Simulation summary

Sr2As2O7 (P-1) | derived from HSE06, and from the study of self-trapping (r2SCAN, with the carrier's self-interaction removed) | computed energy gap minus the level depth of the self-trapped hole polaron: 3.13 eV
SrCaGe (Pnma), temperature: 300, doping: 20 | a constant relaxation time in r2SCAN with spin-orbit coupling | n-type Seebeck coefficient S (CRTA, n = 10²⁰ cm⁻³, T = 300 K): -54 μV K⁻¹ | Seebeck coefficient at room temperature and a hole concentration of 10²⁰ cm⁻³ in the constant relaxation time approximation: 184 μV K⁻¹
NaSb5O8 (P-1) | HSE06 | atomic volume: 18.0 Å³ per atom [observed: volume 16.66 Å³/atom (diffraction)]
BaC4O4 (I4/mcm) | evGW0 | computed band gap Eg: 5.94 eV
ZrGa8C7 (R-3m), (0001) surface | RPBE | ΔE_H (RPBE): 0.32 eV
Ag2MgGeO4 (I-4), Cu_{i} | r2SCAN, against HSE06's band edges | depth ΔE of the deepest defect level from the closer of Ec and Ev: 0.61 eV
CuIn2AsS2 (I-4m2) | r2SCAN | atomic volume: 23.5 Å³ per atom
SrTiO3 (P6_3/mmc) | r2SCAN | formation energy: -3.42 eV atom⁻¹ [observed: SrTiO3 (Pm-3m): formation enthalpy -400.9 kcal/mol (298 K)]
Fe5Ni4 (I4/mmm), (109) surface, slab: large | r2SCAN | meta-GGA (r2SCAN) adsorption energy for *H: -0.74 eV | r2SCAN Ead(CO): -1.697 eV | ΔE(H*) − ΔE(CO*) computed with r2SCAN: 0.96 eV
HgCd2Te3 (Cc) | HSE06+D3 | magnetization M: 0.00 Bohr magnetons per atom
ErCoGe (Pnma) | r2SCAN | elongation of the equilibrium morphology: 1.26 | ECS flatness: 1.05 | surface area fraction of the dominant form on the equilibrium crystal shape: 41 % | surface energy weighted by Wulff facet area fractions: 1.42 J m⁻² | nanoparticle formation energy (size 5 nm): -0.469 eV atom⁻¹ | equilibrium crystal shape (ECS) sphericity Ψ: 0.92
XA-type Fe2CoSi, (110) surface | RPBE | ΔE_H (RPBE): -0.67 eV | ΔE_S (RPBE): -2.22 eV | DFT-RPBE ΔΔE_ads(H − S): 1.55 eV
Ag2CuPSe4 (I-4), (121) surface | r2SCAN (remark: may be polar) | surface energy: 0.33 J m⁻²
Hf3Al3C (Fd-3m) | r2SCAN | shear modulus G: 90 GPa | Young's modulus E: 224 GPa
NdCo9Ga4 (I4/mcm) | r2SCAN | density: 8.46 g/cm³ | energy relative to the most stable decomposition products: 56 meV/atom | DOS(EF): 0.84 per eV per atom
Hf2SnSb3 (P-4m2) | r2SCAN+rVV10 | formation energy: -0.44 eV atom⁻¹